Simulation summary

(101) trirutile-type NiSb2O6 surface
functional: r2SCAN+U
γ_surf: 1.6 J/m2

CdSiN2 (Pna2_1)
functional: r2SCAN meta-GGA
calculated density: 5.90 g/cm3
energy above the convex hull of competing phases: 17 meV/atom
cohesive energy per atom: 4.56 eV per atom

kotoite-type Mn3(BO3)2
functional: PBEsol+DMFT at 600 K with no U on the anions, paramagnetic, at long wavelengths
long-wavelength refractive index from DMFT: 1.794
measured: refractive index 1.794 (at 589 nm, middle principal value)

(112) Ga4GeSb2Se surface (I-42m)
functional: r2SCAN+rVV10
remark: may be polar
γ_surf: 0.8 J/m2